First-principles data

* Li$_{3}$Ga (space group Fm-3m, No. 225): RPA@PBEsol (remark: doubtful: it includes the strain energy of another functional's geometry) formation energy -0.20 eV per atom
* Cu2ZnSnS2Te2 (space group Fmm2), at 4 GPa: DFT-r2SCAN lowest optical phonon at the zone centre (negative if imaginary) 48.16 cm⁻¹
* AuGaTe$_{2}$ (space group I-42d, No. 122), fixed AuInTe$_{2}$ cell: SOGGA calculated band gap 0.00 eV
* Ba$_{2}$LaTaO$_{6}$ (space group R-3, No. 148), -1% isotropic strain within the (0001) plane: r²SCAN+D3(BJ)-ATM lowest optical phonon at the zone centre (negative if imaginary) -36.24 cm⁻¹, mean electronic relative permittivity 4.320, long-wavelength refractive index (mean over directions) 2.078, birefringence (extraordinary less ordinary index) -0.024
* WTi3Si3Ge (space group Pm): DFT-PBEsol formation energy -0.43 eV per atom
* Cu3Au-type Pt$_{3}$Sn, +1% isotropic strain within the (001) plane: DFT-r2SCAN volume 16.4 Å³ per atom; vs measured: unstrained Pt3Sn (Pm-3m): volume 16.00 Å³/atom (diffraction)
* CdHg$_{2}$MnS$_{4}$ (space group Cm, No. 8): TASK (remark: not the ground state) largest spin moment on one atom 4.526 μB
* CdSe (space group P4$_{2}$/mnm, No. 136), +2.4% [110]/[001] shear strain: HSE12 calculated band gap 1.93 eV; vs measured: unstrained CdSe (hexagonal, P63mc): band gap 1.8 eV